Simulation summary

Crystal & Symmetry & System & Theory & Remark & Result & experiment \\
\hline
cadmoindite (cadmium indium sulfide) & - & - & MS2 & - & ΔEf -0.64 eV per atom & - \\
calcite-type manganese carbonate & - & - & r²SCAN & - & lattice parameter a 4.770 Å; unit cell dimension c 15.587 Å & a = 4.777, c = 15.664 Å (rhodochrosite) \\
orthorhombic TlPbI₃ (thallium lead iodide) & Cmcm & - & revPBE & - & atomic volume 47.3 Å³ per atom & volume 40.81 Å³/atom (diffraction) \\
orthorhombic BaGd₂CuO₅ (Gd211) & Pnma & - & B3LYP & - & ε_inf 4.33 & - \\
Na2SiO3 & Cmc21 & - & r²SCAN+rVV10 & - & atomic volume 12.6 Å³ per atom & volume 12.58 Å³/atom (diffraction) \\
Sm4GaSbS9 & Aea2 & - & PBE & - & ΔEf -1.56 eV per atom & - \\
spinel ZnSc₂S₄ & - & r2SCAN-optimized structure & G₀W₀@HSE06 & - & computed min. direct gap 2.28 eV & band gap 2.07 eV (powder, diffuse reflectance) \\
fluorite-type barium fluoride & - & - & r²SCAN & without LO-TO splitting & maximum zone-center phonon frequency (no LO-TO splitting) 243 cm^-1 & highest zone-centre phonon 240.9 cm⁻¹ (fluorite, single crystal, 300 K, Raman spectroscopy) \\
RbAuI3 & C2/m & - & revTPSS & - & lattice parameter a 13.590 Å; unit-cell edge length b 7.980 Å; unit cell dimension c 8.734 Å; lattice angle β 117.91 degrees & a = 13.447, b = 7.873, c = 8.767 Å (single crystal, 200 K, single-crystal X-ray diffraction, on the paper's own axes) \\
orthorhombic Cs₃Cu₂I₅ & Pnma & r2SCAN+rVV10 optimized structure & HSE06 & - & computed min. direct gap 3.86 eV & band gap 3.8 eV (single crystal) \\
α-titanium silicon carbide & - & - & optB88-vdW & - & isotropic shear modulus 137 GPa; effective isotropic Young modulus Y 330 GPa; polycrystalline Poisson's ratio ν 0.201; stiffness matrix element C11 361 GPa; stiffness matrix element C12 90.0 GPa; stiffness matrix element C13 102 GPa & shear modulus 139 GPa, Young's modulus 343 GPa (300 K, resonant ultrasound spectroscopy), Poisson's ratio 0.192 \\
alpha-MoO3 & Pnma & - & RPBE & it relaxed far from the starting structure; without LO-TO splitting & maximum zone-center phonon frequency (no LO-TO splitting) 1015 cm^-1 & highest zone-centre phonon 996 cm⁻¹ (orthorhombic alpha, 300 K, micro-Raman) \\
B1 strontium telluride & - & - & PBE & - & ΔEf -1.75 eV per atom & - \\
calcite-type magnesium carbonate & - & - & rVV10 & - & stiffness matrix element C33 152 GPa; stiffness matrix element C44 55.0 GPa; stiffness matrix element C66 90.1 GPa & C33 157 GPa (Brillouin scattering), C44 54.8 GPa (magnesite), C66 93 GPa (Brillouin scattering) \\
hercynite (iron aluminate) & - & - & optB86b-vdW & in its own antiferromagnetic order & net magnetic moment μ 0.00 μB/atom & - \\
cubic LiCu₃TiS₄ & P-43m & r2SCAN-optimized structure & HSE06 & - & computed band gap 2.57 eV & band gap 2.23 eV (powder, diffuse reflectance) \\
A15 vanadium-gallium & - & - & vdW-DF2 & - & net magnetic moment μ 0.00 μB/atom & - \\
monoclinic SrHI₃O₉ & P2₁/c & - & r²SCAN+D4 & - & atomic volume 14.7 Å³ per atom & - \\
Li3NiCoMnO6 & C2 & - & r²SCAN+D3 & the highest of several in any direction; with HSE06's ε∞ & ωLO(q → 0) 712 cm^-1 & - \\
YbAl2 & Fd-3m & - & r²SCAN & - & ΔEf -0.49 eV per atom & - \\
orthorhombic Ba₂HgS₅ & Pnma & - & r²SCAN+D4 & - & ΔEf -1.37 eV per atom & - \\
rhombohedral perovskite praseodymium aluminate & - & - & r²SCAN & - & atomic volume 10.7 Å³ per atom & volume 10.78 Å³/atom (diffraction) \\
tetragonal BaNd₂ZnO₅ & I4/mcm & - & HSE06+D3 & of the electrons alone, at long wavelengths & refraction index 2.05; Δn 0.0185 & - \\
CsCl-type TmZn & - & - & revPBE+D3 & - & isotropic shear modulus 39.3 GPa; effective isotropic Young modulus Y 99.5 GPa; polycrystalline Poisson's ratio ν 0.267; stiffness matrix element C11 102 GPa; stiffness matrix element C12 55.7 GPa; stiffness matrix element C13 55.7 GPa & shear modulus 38.1 GPa (single crystal, 300 K, Hill average of measured single-crystal elastic constants), Young's modulus 97 GPa (single crystal, 300 K, Hill average of measured single-crystal elastic constants), Poisson's ratio 0.27 (single crystal, 300 K, Hill average of measured single-crystal elastic constants), C11 103 GPa (300 K), C12 55.2 GPa (at 300 K) \\
orthorhombic EuMnO₃ (europium manganite) & Pnma & - & B3LYP & - & computed min. direct gap 2.61 eV & - \\
B4C & Cm & - & rev-vdW-DF2 & in the model cell's axes, which needn't be the real crystal's & stiffness matrix element C11 497 GPa; stiffness matrix element C12 101 GPa; stiffness matrix element C13 95.0 GPa; stiffness matrix element C33 550 GPa; stiffness matrix element C44 202 GPa; stiffness matrix element C66 184 GPa & - \\
orthorhombic Ba₄Ru₃O₁₀ & Cmce & - & vdW-DF3-opt2 & - & isotropic shear modulus 46.6 GPa; effective isotropic Young modulus Y 122 GPa; polycrystalline Poisson's ratio ν 0.314; stiffness matrix element C11 181 GPa; stiffness matrix element C12 76.5 GPa; stiffness matrix element C13 71.9 GPa & - \\
monoclinic Ba₂B₆O₉(OH)₄ & P2₁ & - & PBEsol & - & lattice parameter a 6.785 Å; unit-cell edge length b 8.696 Å; unit cell dimension c 8.430 Å; lattice angle β 100.85 degrees & - \\
Ba3V4O13 & C2/c & - & r²SCAN0 & - & lattice parameter a 15.878 Å; unit-cell edge length b 8.859 Å; unit cell dimension c 10.205 Å; lattice angle β 111.55 degrees & a = 16.107, b = 8.949, c = 10.171 Å (powder XRD, on the paper's own axes) \\
K2CrO4 & Pnma & - & HSE06+D3 & - & ε_inf 2.65 & - \\
tetragonal silver indium selenide & - & r2SCAN+rVV10 optimized structure & r²SCAN+rVV10 with independent particles and HSE06's gap & at long wavelengths & refraction index 2.76; Δn 0.00514 & refractive index 2.62 (chalcopyrite, at 10600 nm), size of the birefringence 0.003 (ne > no) \\
BaLa2In2S7 & Pbam & on the r2SCAN structure & DD-RSH-CAM with spin-orbit coupling & - & computed band gap 2.56 eV & - \\